Computed values

Q: What does AM05 give for tetragonal Na$_3$SbS$_4$?
A: The lattice parameter a is 7.181 Å and the c is 7.323 Å.
Measurements on it find a = 7.145, c = 7.277 Å (tetragonal).

Task: estimate the optB86b-vdW result for fluorite-type SrCl2 (space group Fm-3m).
Answer: lattice parameter a 6.950 Å
Experiment gives SrCl2 (Fm-3m) a = 6.98 Å (C1 (fluorite or antifluorite type)).

Q: What does rev-vdW-DF2 give for W5Si3-type V$_5$Si$_3$?
A: The lattice parameter a is 9.363 Å and the c is 4.707 Å.
In the lab, it shows a = 9.428, c = 4.755 Å (tetragonal).

Task: estimate the DFT-r2SCAN result for LiSrBO3 (space group P21/c).
Answer: lattice parameter a 6.494 Å, unit-cell parameter b 6.690 Å, c 7.705 Å and angle between the a and c axes 122.87 degrees
When it is measured, a = 6.476, b = 6.684 Å (diffraction, on the paper's own axes).

Q: What does DFT-HSE06 give for half-Heusler HfPdSn?
A: The lattice parameter a is 6.319 Å.
As measured, HfPdSn (F-43m) has a = 6.299 Å (diffraction).

Task: estimate the DFT-r2SCAN result for A15 Nb$_3$Au.
Answer: lattice parameter a 5.218 Å
In experiments on it, a = 5.208 Å (diffraction).

Q: What does DFT-HSE06 give for rock-salt SrO?
A: The lattice parameter a is 5.155 Å.
In the lab, it shows a = 5.14 Å.

Q: What does LAK give for hcp Hf (space group P6$_3$/mmc)?
A: The lattice parameter a is 3.250 Å and the c is 5.125 Å.
When it is measured, a = 3.206, c = 5.087 Å (hexagonal).

Task: estimate the HSE06+D3 result for rock-salt EuTe.
Answer: lattice parameter a 6.476 Å
In the lab, it shows a = 6.6 Å (NaCl type, 298 K).

Task: estimate the B3LYP result for α-KNO3 (space group Pnma).
Answer: lattice parameter a 6.640 Å, unit-cell parameter b 5.471 Å and c 9.279 Å
Experimentally, it has a = 6.431, b = 5.414, c = 9.166 Å (298 K, diffraction, on the paper's own axes).

Q: What does DFT-PBEsol give for CdSiO3 (space group P21/c)?
A: The lattice parameter a is 6.975 Å, the unit-cell parameter b is 7.282 Å, the c is 15.059 Å and the angle between the a and c axes is 95.02 degrees.
Measurements on it find a = 6.946, b = 7.256, c = 15.07 Å (on the paper's own axes).

Q: What does r2SCAN+D3 give for orthorhombic MoBr$_3$ (space group Pmmn)?
A: The lattice parameter a is 6.139 Å, the unit-cell parameter b is 11.447 Å and the c is 6.610 Å.
Experimentally, it has a = 6.06, b = 11.423, c = 6.595 Å (diffraction, on the paper's own axes).

Q: What does BEEF-vdW give for PdCrO$_2$ delafossite?
A: The lattice parameter a is 2.967 Å and the c is 18.399 Å.
In the lab, it shows a = 2.923, c = 18.093 Å (delafossite, 300 K, hexagonal setting, synchrotron X-ray powder diffraction).

Task: estimate the optB86b-vdW result for α-Dy.
Answer: lattice parameter a 3.558 Å and c 5.556 Å
When it is measured, a = 3.591, c = 5.65 Å (hcp (α), 297 K).

Q: What does vdW-DF3-opt2 give for orthorhombic Ba$_3$ThSe$_7$ (space group Imm2)?
A: The lattice parameter a is 5.803 Å, the unit-cell parameter b is 12.437 Å and the c is 9.491 Å.

Q: What does BLYP give for TlCuSe2 (space group I-42d)?
A: The lattice parameter a is 6.114 Å and the c is 12.315 Å.
Measurements on it find a = 5.844, c = 11.65 Å (chalcopyrite, 298 K, low-temperature form).